Computed values

| crystal | symmetry | case | functional | remark | result | experiment |
|---|---|---|---|---|---|---|
| Ga₄NAs₃ | Cmmm | under 12 GPa pressure | revTPSS | - | density of electronic states g(E) within roughly 0.2 eV on either side of the Fermi level 0.331 states/eV per atom | - |
| IrPtAl₂ | P4/mmm | - | r2SCAN | - | density of electronic states g(E) within roughly 0.2 eV on either side of the Fermi level 0.230 states/eV per atom; average Fermi velocity 8.747 10⁵ m/s | - |
| In₄GaBi₅ | R3m | (0001) biaxial strain, ε = +2.25% | PBE+D3(BJ) | doubtful | density of electronic states g(E) within roughly 0.2 eV on either side of the Fermi level 0.122 states/eV per atom | - |
| BeZrCTe | R3m | - | PBEsol | - | density of electronic states g(E) within roughly 0.2 eV on either side of the Fermi level 0.697 states/eV per atom; average Fermi velocity 3.769 10⁵ m/s | - |
| CoNbSe4 | P-6m2 | - | PBE | - | density of electronic states g(E) within roughly 0.2 eV on either side of the Fermi level 0.782 states/eV per atom | - |
| TaTi2PdSi4 | Pmmm | at 20 GPa | PBE | - | density of electronic states g(E) within roughly 0.2 eV on either side of the Fermi level 0.591 states/eV per atom | - |
| LaCd₂ | P6/mmm | - | SCAN | - | density of electronic states g(E) within roughly 0.2 eV on either side of the Fermi level 0.719 states/eV per atom; average Fermi velocity 5.191 10⁵ m/s | - |
| PtAu | P4/mmm | (110) biaxial strain, ε = +1% | PBEsol+SOC | - | density of electronic states g(E) within roughly 0.2 eV on either side of the Fermi level 0.712 states/eV per atom; average Fermi velocity 5.193 10⁵ m/s | - |
| PbHgSe₂ | P4/mmm | under 1.5 GPa pressure | LAK | - | density of electronic states g(E) within roughly 0.2 eV on either side of the Fermi level 0.236 states/eV per atom; average Fermi velocity 5.898 10⁵ m/s | - |
| AlBSb₂ | R3m | - | PBEsol | - | density of electronic states g(E) within roughly 0.2 eV on either side of the Fermi level 0.078 states/eV per atom | - |
| IrCo₂ | P3̄m1 | -1.2% uniaxial strain parallel to [0001] | PBEsol | not the ground state | density of electronic states g(E) within roughly 0.2 eV on either side of the Fermi level 1.326 states/eV per atom; average Fermi velocity 3.209 10⁵ m/s; spin polarization ratio near the Fermi energy -16.66 %; largest local magnetic moment (spin contribution) 1.593 μB; strain energy per atom 2.467 meV per atom; uniaxial stress σ (positive in tension) -5.291 GPa | - |
| ScTa | P-3m1 | on the lattice of TiTa | PBE+D3(BJ)-ATM+SOC | - | density of electronic states g(E) within roughly 0.2 eV on either side of the Fermi level 1.038 states/eV per atom; average Fermi velocity 2.378 10⁵ m/s | - |
| TaWN₂ | P3m1 | -2% uniaxial strain parallel to [0001] | WC | - | density of electronic states g(E) within roughly 0.2 eV on either side of the Fermi level 0.682 states/eV per atom; average Fermi velocity 3.019 10⁵ m/s | - |
| Nb₂S₅ | I4/mmm | under 4 GPa pressure | LDA | - | density of electronic states g(E) within roughly 0.2 eV on either side of the Fermi level 0.408 states/eV per atom | - |
| Pb₂RuNbO₆ | P4/mmm | lattice fixed to that of Ba₂RuNbO₆ | PW91 | - | density of electronic states g(E) within roughly 0.2 eV on either side of the Fermi level 0.279 states/eV per atom; largest local magnetic moment (spin contribution) 0.838 μB | - |
| MnP-type IrSi | Pnma | on the lattice of PtSi | PBEsol | - | density of electronic states g(E) within roughly 0.2 eV on either side of the Fermi level 0.578 states/eV per atom | - |
| HgSbTe₂ | P6̄m2 | - | r2SCAN | doubtful | density of electronic states g(E) within roughly 0.2 eV on either side of the Fermi level 0.710 states/eV per atom; average Fermi velocity 3.549 10⁵ m/s | - |
| TiTaAl6 | Cmmm | - | PBEsol+SOC | - | density of electronic states g(E) within roughly 0.2 eV on either side of the Fermi level 0.294 states/eV per atom | - |
| face-centered cubic Au | - | - | rVV10 | - | density of electronic states g(E) within roughly 0.2 eV on either side of the Fermi level 0.298 states/eV per atom; average Fermi velocity 13.13 10⁵ m/s; shear modulus (VRH average) 17.92 GPa; Young's modulus (Voigt–Reuss–Hill average) 51.48 GPa; second-order elastic constant C11 148.9 GPa; second-order elastic constant C12 128.8 GPa | shear modulus = 27.6 GPa, Young's modulus = 77 GPa (293 K), C11 = 192.3 GPa (single crystal, 300 K, adiabatic), C12 = 161 GPa (single crystal, 298 K) |
| Ag2CuSn | P21/m | - | r²SCAN+D3(BJ) | - | density of electronic states g(E) within roughly 0.2 eV on either side of the Fermi level 0.234 states/eV per atom | - |
| Hg₂PCl | R3m | lattice fixed to that of Hg₂AsCl | revPBE+D3(BJ) | - | density of electronic states g(E) within roughly 0.2 eV on either side of the Fermi level 0.125 states/eV per atom | - |
| NbC | P6₃/mmc | - | LAK | - | density of electronic states g(E) within roughly 0.2 eV on either side of the Fermi level 0.212 states/eV per atom | - |
| WMoN₂ | Pmma | - | LAK | - | density of electronic states g(E) within roughly 0.2 eV on either side of the Fermi level 0.405 states/eV per atom | - |
| Y₂TiAlO₆ | P4/mmm | - | r2SCAN | - | density of electronic states g(E) within roughly 0.2 eV on either side of the Fermi level 0.260 states/eV per atom; spin polarization ratio near the Fermi energy 64.41 %; largest local magnetic moment (spin contribution) 0.588 μB | - |
| Nb₂AsP | Imm2 | (001) biaxial strain, ε = +1.6% | WC | doubtful | density of electronic states g(E) within roughly 0.2 eV on either side of the Fermi level 0.170 states/eV per atom; average Fermi velocity 3.218 10⁵ m/s | - |
| Mn₂InB₂ | Cmmm | [001]–[100] shear strain: +5.4% | PBEsol | - | density of electronic states g(E) within roughly 0.2 eV on either side of the Fermi level 0.713 states/eV per atom; strain energy per atom 11.85 meV per atom; tangential stress 6.918 GPa | - |
| HfCoGa₅ | P4/mmm | lattice fixed to that of YCoGa₅ | r2SCAN | - | density of electronic states g(E) within roughly 0.2 eV on either side of the Fermi level 0.375 states/eV per atom | - |
| SnSF₂ | P4/mmm | - | WC | - | density of electronic states g(E) within roughly 0.2 eV on either side of the Fermi level 0.859 states/eV per atom; average Fermi velocity 1.698 10⁵ m/s | - |
| CdMnO₂ | R3̄m | under 5 GPa pressure | LDA | doubtful | density of electronic states g(E) within roughly 0.2 eV on either side of the Fermi level 0.179 states/eV per atom; spin polarization ratio near the Fermi energy 82.86 % | - |
| Pd3Pt3GeSi2 | P-6 | on the lattice of Pd3Ni3GeSi2 | PBEsol | - | density of electronic states g(E) within roughly 0.2 eV on either side of the Fermi level 0.160 states/eV per atom | - |
| VPtTe₄ | C2/m | -2.25% uniaxial strain parallel to [001] | LDA | - | density of electronic states g(E) within roughly 0.2 eV on either side of the Fermi level 0.636 states/eV per atom; spin polarization ratio near the Fermi energy 32.31 %; largest local magnetic moment (spin contribution) 1.295 μB | - |
| Ni3Pd3Sn2 | Pm | on the lattice of Ni3Cu3Sn2 | LDA | - | density of electronic states g(E) within roughly 0.2 eV on either side of the Fermi level 0.426 states/eV per atom | - |